First-principles data

crystal & space group & case & method & result & experiment \\
\hline
YbAgAl2 & R-3m & (0001) surface & RPBE & adsorption energy of C by RPBE 2.62 eV & - \\
Sr3Au4Ge4 & Immm & - & r2SCAN & logarithmic mean energy of the phonons that couple in r2SCAN 8.1 meV; London penetration depth without defects in r2SCAN 64 nm; coherence length without defects in r2SCAN 256 nm; spread of the superconducting gap over the Fermi surface in r2SCAN 53 %; product of λ and the phonons' mean square energy in r2SCAN 85 meV² & - \\
Ca3Mn2O7 & Cmc21 & - & r2SCAN+U & volume 11.1 Å³/atom & volume 11.10 Å³/atom (298 K, diffraction) \\
moganite-type aluminum phosphate & - & - & HSE06 & theoretical least direct gap 7.76 eV & - \\
AgCdGaTe3 & C2221 & - & the study of doping limits (r2SCAN, against HSE06's band edges) & p-type doping limit above the valence-band top 0.15 eV; n-type doping limit below the conduction-band bottom 0.27 eV & - \\
Y2AlTe & Cmcm & - & HSE06 & theoretical band gap 0.00 eV & - \\
Ni5Si & P4/mmm & - & r2SCAN & density 8.50 g/cm³; energy above competing phases 30 meV/atom; cohesive energy 4.92 eV/atom; states at Fermi level 1.01 per eV per atom & - \\
Ge4Se3S(001) & P-1 & - & r2SCAN+rVV10 & surface energy 0.25 J/m2 & - \\